Simulation summary

compound; space group; system; functional; remark; result; experiment
HfO₄Sn; Cmmm; -4.5% isotropic strain within the (001) plane; r2SCAN; -; "energy relative to the unstrained cell 62.29 meV/atom; mean in-plane stress, positive in tension -18.45 GPa"; -
AgC₂InZr₄; P6̄m2; -; PBEsol; -; "lowest optical phonon at the zone centre (negative if imaginary) 49.84 cm⁻¹; resistivity from phonons at 300 K (in the basal plane) 36.08 μΩ cm; resistivity from phonons at 300 K (along c) 301.3 μΩ cm; electron-phonon coupling constant λ 0.758; electrons' mean free path at 300 K 4.085 nm"; -
rock salt PSc; Fm3̄m; -; LDA; -; volume 18 Å³ per atom; volume 18.74 Å³/atom (diffraction)
BiI₄Sb₃Te₄; P3m1; -; LDA; -; "hole mass (harmonic mean over directions) 0.509 m_e; shear modulus (Hill average) 15.60 GPa; Young's modulus (Hill average) 39.26 GPa; elastic constant C11 58.41 GPa; elastic constant C12 16.81 GPa; elastic constant C13 16.42 GPa"; -
ZrTiSe4; P-1; -; r2SCAN; doubtful: this method may have relaxed the cell to another structure than the given one; highest zone-centre vibration of the computed cell 279.8 cm⁻¹; -
AlSe₂; C2/m; -; optPBE-vdW; -; highest zone-centre vibration of the computed cell 366.9 cm⁻¹; -
AgBaGePdSn; Imm2; -; HSEsol; -; volume 23 Å³ per atom; -
Au4Te2SeS; Cm; -; PBEsol; -; "mean distance from S to its 4 nearest neighbours 2.582 Å; mean distance from Se to its 4 nearest neighbours 2.689 Å"; -